Computed values

crystal; symmetry; system; functional; result; lab value
Tl3TeCl; C2/m, #12; -; LDA; theoretical minimum direct energy gap 0.623 eV; -
AuMgRbSe2; Cmme, #67; on the lattice of RbMgAuTe2; WC; theoretical minimum direct energy gap 1.757 eV; -
Ga3AlP2Sb2; C2, #5; -2% biaxial strain in the (100) plane; CAM-B3LYP; theoretical minimum direct energy gap 4.395 eV; -
ZnPb3S2Se2; Pmm2; -; HSE06; theoretical minimum direct energy gap 0.631 eV; -
RbInS2; I-4m2; -; DSH; theoretical minimum direct energy gap 3.496 eV; -
ZrHf3O8; P-4m2, #115; -; PBE0-1/3; theoretical minimum direct energy gap 7.619 eV; -
Cu2SiS3; Cmc21; -3% biaxial strain in the (001) plane, other dimensions held; HSE06; "theoretical minimum direct energy gap 2.611 eV; elastic strain energy 19.70 meV/atom; average in-plane stress (tensile positive) -6.312 GPa"; unstrained Cu2SiS3 (Cc): band gap = 2.56 eV (powder)
SnBa2OS3; Immm, #71; -; HSE06; "theoretical minimum direct energy gap 1.667 eV; hole conductivity effective mass (directional harmonic mean) 0.707 mₑ; Voigt–Reuss–Hill shear modulus 31.32 GPa; E_VRH 80.41 GPa; polycrystalline Poisson's ratio ν (Hill average) 0.284; longitudinal sound speed in the polycrystalline material 4.570 km/s"; -
GeSiO4; Cmmm, #65; at 9 GPa; rMGGAC; theoretical minimum direct energy gap 4.701 eV; -
TlSbTeO6; P312; +1% biaxial strain in the (0001) plane; HSE06; theoretical minimum direct energy gap 2.895 eV; -
Zn2Hg2S3Se; R3m, #160; -; B1WC; theoretical minimum direct energy gap 1.099 eV; -
Al2Ga3P4As; R3m, #160; -; HSE06; "theoretical minimum direct energy gap 2.427 eV; hole conductivity effective mass (directional harmonic mean) 0.287 mₑ"; -
tungsten(III) fluoride; C2/m, #12; +1.6% biaxial strain in the (001) plane; r2SCAN+rVV10; theoretical minimum direct energy gap 0.680 eV; -
GaInN2; I-42d, #122; +1% biaxial strain in the (001) plane, other dimensions held; rSCAN; theoretical minimum direct energy gap 0.665 eV; In0.5Ga0.5N (alloy, wurtzite, P63mc): band gap = 1.75 eV (film, 295 K, optical absorption)
Li2Nb2Se3S; P3m1; -3% uniaxial strain along [11-20]; optB88-vdW; theoretical minimum direct energy gap 1.302 eV; -
KHI2; C2/c, #15; -; HSE06; theoretical minimum direct energy gap 5.058 eV; -